Calculations on AuCdSn2 (P-3m1) with r2SCAN meta-GGA yield a N(E) within ~0.2 eV of EF of 0.348 states/eV per atom. Calculations on GeSiO4 (P21) (+0.75% shear strain between [001] and [010]) with HSE06@PBE yield a computed smallest valence-to-conduction band gap at the same k-point of 5.911 eV. With DFT-LDA, we obtain for Al3NiPt (P3m1, No. 156) (at p = 16 GPa) a N(E) within ~0.2 eV of EF of 0.190 states/eV per atom. With vdW-DF, we obtain for ReTe8Ti3 (P-6m2, No. 187) (at p = 0.5 GPa) a N(E) within ~0.4 eV of EF of 0.550 states/eV per atom. Calculations on AlCuNi (P3m1, No. 156) with EAM (force field) (remark: doubtful: it relaxed to a cell whose proportions differ from the given one's by over 8%; without LO-TO splitting) yield an ω_max(Γ) of 250 cm^-1. Calculations on Fe2CoPd (P4/mmm) (+1.6% uniaxial strain along [100], other dimensions held) with EAM (force field) yield an energy relative to the unstrained structure of 2.131 meV atom⁻¹ and a uniaxial stress (tension positive) of 3.386 GPa. Calculations on CoNiSi2 (Pmm2, No. 25) (-1.5% axial strain in the [001] direction) with DFT (PBEsol) yield a maximum distance from Co to its first-shell neighbors of 2.879 Å and an average transverse strain of 0.456 %. Calculations on NaCuAs (P63/mmc) with r2SCAN meta-GGA yield a crystal density of 4.438 g/cm³, an average nearest-neighbor distance of 2.601 Å, a lattice parameter along the a axis of 4.010 Å, a c-axis lattice parameter of 8.679 Å and an average distance from the Cu site to its 3 nearest neighbors of 2.315 Å. Calculations on indium arsenide (+0.75% axial strain in the [111] direction) with DFT (PBE) yield a lattice parameter along the a axis of 6.197 Å, a crystal density of 5.297 g/cm³, an average nearest-neighbor distance of 2.681 Å, a shortest bond length from As to its first coordination sphere of 2.681 Å, a maximum distance from As to its first-shell neighbors of 2.689 Å and an average transverse strain of -0.176 %. In experiments on unstrained InAs (F-43m), the density is 5.68 g/cm³ (300 K). In experiments on unstrained InAs (sphalerite, F-43m), a = 6.058 Å (298 K). Calculations on HfO6Si2 (C222, No. 21) (-2.4% (100) biaxial strain) with DFT (PBE) yield a mean atomic volume of 17 Å^3/atom. With DFT (PBE), we obtain for hexagonal WC (P-6m2) (-3% biaxial strain in the (0001) plane) a lowest q = 0 optical phonon frequency ν_opt (minus sign if imaginary) of 589.5 cm^-1. With CHGNet 0.3.0 (machine-learned potential), we obtain for a free-standing 2D crystal of BiSb2ScTe6 (biaxial strain ε∥ = +0.5%) an energy relative to the unstrained structure of 0.109 meV atom⁻¹ and an average in-plane stress σ2D (+ tensile, − compressive) of 0.111 N/m. Calculations on TiZrCN (P4/mmm) with revTPSS yield a mean atomic volume of 11 Å^3/atom. With DFT (PBEsol), we obtain for InLi2O4Sc (I-4m2, No. 119) (remark: without LO-TO splitting) an ω_max(Γ) of 575 cm^-1. With PBE+D3(BJ), we obtain for CdMgO4Sn2 (Amm2, No. 38) (remark: doubtful: it includes the strain energy of another functional's geometry) a heat of formation of -1.4 eV per atom. With DFT (PBE), we obtain for CCdSeZr (P3m1, No. 156) (+2% axial strain in the [0001] direction) an energy relative to the unstrained structure of 0.848 meV atom⁻¹ and a uniaxial stress (tension positive) of 0.717 GPa. With DFT (PBE), we obtain for cubic titanium disulfide (Fd-3m, No. 227) ((001) biaxial strain, ε∥ = +2.25%, ε⊥ = 0) an average nearest-neighbor distance of 2.439 Å, a shortest bond length from Ti to its first coordination sphere of 2.439 Å and a maximum distance from Ti to its first-shell neighbors of 2.452 Å. Calculations on cinnabar-type cadmium telluride with r2SCAN meta-GGA yield a mean atomic volume of 31 Å^3/atom. When CdTe (F-43m) is measured, the volume is 34.01 Å³/atom (diffraction). With DFT-LDA, we obtain for post-perovskite calcium iridate (remark: doubtful: it includes the strain energy of another functional's geometry) a heat of formation of -2.2 eV per atom. With r2SCAN meta-GGA, we obtain for a free-standing 2D crystal of indium monosulfide (uniaxially strained in-plane by -1.5%, normal to a shortest lattice vector) a computed bandgap of 2.2 eV. Calculations on AlCoNi (F-43m, No. 216) with MACE-MPA-0 (machine-learned potential) (remark: without LO-TO splitting) yield an ω_max(Γ) of 291 cm^-1. Calculations on InBN2 (R32) (at 8 GPa) with rev-vdW-DF2 yield a N(E) within ~0.4 eV of EF of 0.120 states/eV per atom. With r2SCAN meta-GGA, we obtain for NbSi4Ti (F222, No. 22) (remark: doubtful: it includes the strain energy of another functional's geometry) a heat of formation of -0.5 eV per atom. Calculations on silver with r2SCAN meta-GGA yield a mean atomic volume of 17 Å^3/atom. As measured, it has a volume of 17.06 Å³/atom (diffraction). With r2SCANh, we obtain for lonsdaleite (carbon) (P63/mmc, No. 194) a computed bandgap of 4.3 eV. Experimentally, C (phase not stated) has a band gap of 5.5 eV (indirect). With PW91, we obtain for GeSi3TaW (Amm2, No. 38) a heat of formation of -0.2 eV per atom. Calculations on PdPtSn8 (C222, No. 21) (+1% axial strain in the [100] direction) with DFT (PBEsol) yield a maximum distance from Sn to its first-shell neighbors of 2.803 Å and an average transverse strain of -0.319 %. Calculations on AlZnInO4 (R3m) (on the lattice of ScZnInO4) with DFT (PBE) (remark: doubtful) yield a direction-averaged hole mass mh (harmonic mean) of 2.181 m0. Calculations on CuF12NiRh2 (P-1, No. 2) with AM05 yield a max. atomic spin moment ms of 1.724 μB. Calculations on Cu2KSe2 (I4/mmm, No. 139) with DFT (PBE) yield a N(E) within ~0.2 eV of EF of 0.512 states/eV per atom. Calculations on BiLaO6Sc2 (P-3m1, No. 164) with r2SCAN meta-GGA yield a me* of 0.53 m0. With DFT (PBE), we obtain for RhCo2Pt3 (P4/mmm) (+0.5% uniaxial strain along [100]) a c-axis lattice parameter of 11.35 Å, a crystal density of 15.94 g/cm³, an average nearest-neighbor distance of 2.659 Å, a shortest bond length from Pt to its first coordination sphere of 2.642 Å, a maximum distance from Pt to its first-shell neighbors of 2.782 Å and an average transverse strain of -0.144 %.